| Formula | Symmetry | System | Method | Remark | Result | measured |
|---|---|---|---|---|---|---|
| CoAg(11-20) slab | R-3m, No. 166 | t<sub>film</sub> = 9.5 Å | MACE-MPA-0 (machine-learned potential) | - | surface energy 0.9 J/m2 | - |
| B2 CoAl | Pm-3m, No. 221 | - | PET-OMat-S (machine-learned potential) | - | shear modulus (Hill average) 101.8 GPa; Young's modulus (Hill average) 256.0 GPa; elastic constant C11 260.2 GPa; elastic constant C12 133.9 GPa; elastic constant C44 140.2 GPa; Poisson's ratio (Hill average) 0.258 | Young's modulus 300 GPa (B2, 250 K) |
| chalcopyrite CdSiAs<sub>2</sub> | - | - | HSE06@PBE | - | computed band gap 1.4 eV | band gap 1.55 eV |
| PtSTe(11-20) slab | P3m1, No. 156 | t<sub>film</sub> = 5.8 Å | PBE+rVV10L | - | computed band gap 0.0 eV | - |
| Y2Te2S | - | neutral S-on-Te antisite in a sheet, 35-atom cell, from the pure elements | DFT-PBE | - | defect formation energy -1.3 eV | - |
| BiS<sub>2</sub>(001) slab | C2/m, No. 12 | t<sub>film</sub> = 22.0 Å | DFT-PBE | - | ionization energy 5.1 eV | - |
| Ru<sub>3</sub>Cu | P-6m2, No. 187 | silver on the copper site (Ag<sub>Cu</sub>), 11.1% Ag doping | DFT-PBE | - | density of states within about 0.4 eV of the Fermi level 0.792 states/eV per atom | - |
| LiCu<sub>2</sub>P<sub>2</sub> | I4/mmm, No. 139 | - | DFT-PBE | - | volume 15 Å³/atom | volume 14.43 Å³/atom (diffraction) |
| Mo2S3Se | C2/m | sheet, 2 layers | PBE+D3(BJ) | - | computed band gap 1.2 eV | Mo2S3Se (alloy, P63/mmc): optical gap 1.79 eV (1 layer, photoluminescence) |
| TaNb<sub>2</sub>N<sub>3</sub> | P-62m, No. 189 | - | DFT-PBE | - | lattice constant a 5.158 Å; lattice constant c 5.585 Å; density 10.55 g/cm³; mean distance to the nearest neighbour 2.208 Å; shortest distance between two atoms 2.205 Å | - |
| Cd<sub>2</sub>Zn<sub>2</sub>SeTe<sub>3</sub> | R3m, No. 160 | sulfur on the selenium site (S<sub>Se</sub>), 1/4 substitution | DFT-PBE | - | lattice constant a 4.436 Å; lattice constant c 43.58 Å; mean distance from the doped site to its 4 nearest neighbours 2.611 Å; change in volume per atom -0.817 % | - |
| LiNbO<sub>3</sub> | C2/m, No. 12 | - | DFT-HSE06 | - | computed band gap 5.1 eV | LiNbO3 (trigonal, R3c): band gap 4.2 eV (single crystal) |
| Mg<sub>6</sub>SiSnGe | Imm2, No. 44 | - | LAK | doubtful | mean electron mass 0.22 m_e | - |
| Ti<sub>2</sub>V<sub>2</sub>CN(100) slab | C2/m, No. 12 | t<sub>film</sub> = 6.8 Å | DFT-PBEsol | - | density of states within about 0.2 eV of the Fermi level 0.829 states/eV per atom; spin polarisation near the Fermi level 12.58 %; largest spin moment on one atom 0.812 μB | - |
| In2PSb | - | (11-20) film, about 9 Å thick ({110} on the underlying cubic axes) | PBE+D4 | - | ionization energy 4.9 eV | - |
| BaI<sub>2</sub> | P31m, No. 157 | neutral interstitial barium (Ba<sub>i</sub>), barium-rich, 27 atoms/cell | rSCAN | doubtful: it includes the strain energy of another functional's geometry | defect formation energy 0.7 eV | - |